PET-MAD-S 1.6 (machine-learned potential) gives rhombohedral SnGeSi6 (R3m, rhombohedral) (at 3 GPa) an average volume per atom of 21.3 Å³ per atom.
GGA-PBE gives rhombohedral Ta2AgLiO6 (R3, rhombohedral) an average volume per atom of 11.9 Å³ per atom.
Experimentally, unstrained PtTe2 (P-3m1) has a volume of 24.43 Å³/atom (diffraction). rev-vdW-DF2 predicts that PtTe2 (P-3m1) (+3% uniaxial strain along [0001]) has an average volume per atom of 25.6 Å³ per atom.
MACE-MPA-0 (machine-learned potential) gives tetragonal Au2Sc (I4/mmm, tetragonal) an average volume per atom of 18.8 Å³ per atom.
Measurements on SnGaCaH (P3m1) find a volume of 20.68 Å³/atom (diffraction). LDA gives trigonal SnGaCaH (P3m1, trigonal) an average volume per atom of 18.8 Å³ per atom.
GGA-PBEsol gives clinopyroxene-type lithium metavanadate (+3% uniaxial strain along [001]) an average volume per atom of 11.6 Å³ per atom.
GGA-PBE gives cubic In4SbAs3 (P-43m, cubic) an average volume per atom of 31.3 Å³ per atom.
MACE-MPA-0 (machine-learned potential) gives GeHgSTe (P4/mmm) an average volume per atom of 25.2 Å³ per atom.
Experimentally, unstrained WC (P-6m2) has a volume of 10.38 Å³/atom (300 K, diffraction). r²SCAN+D3(BJ)-ATM+SOC gives WC (Fm-3m) (-1.5% biaxial strain in the (110) plane) an average volume per atom of 10.2 Å³ per atom.
GGA-PBE predicts that monoclinic CdSn2MgO4 (Pm, monoclinic) has an average volume per atom of 18.1 Å³ per atom.
When Nb2O5 (C2/c) is measured, the volume is 11.91 Å³/atom (diffraction). PET-OMat-S (machine-learned potential) predicts that orthorhombic niobium pentoxide (Pbam, orthorhombic) has an average volume per atom of 18.3 Å³ per atom.
GGA-PBE predicts that Ga4Al4N7As (Pm) (at 3 GPa) has an average volume per atom of 12.2 Å³ per atom.
GGA-PBEsol gives tetragonal Al2SrTe4 (I422, tetragonal) an average volume per atom of 31.9 Å³ per atom.
In the lab, Pt3Fe (Pm-3m) shows a volume of 14.42 Å³/atom (diffraction). EAM (force field) predicts that tetragonal Pt3Fe (P4/mmm, tetragonal) has an average volume per atom of 13.9 Å³ per atom.
GGA-PBE predicts that cubic CrKCsF6 (F-43m, cubic) has an average volume per atom of 19.7 Å³ per atom.
vdW-DF-cx gives tetragonal GaInTl2Se4 (I-42m, tetragonal) an average volume per atom of 26.3 Å³ per atom.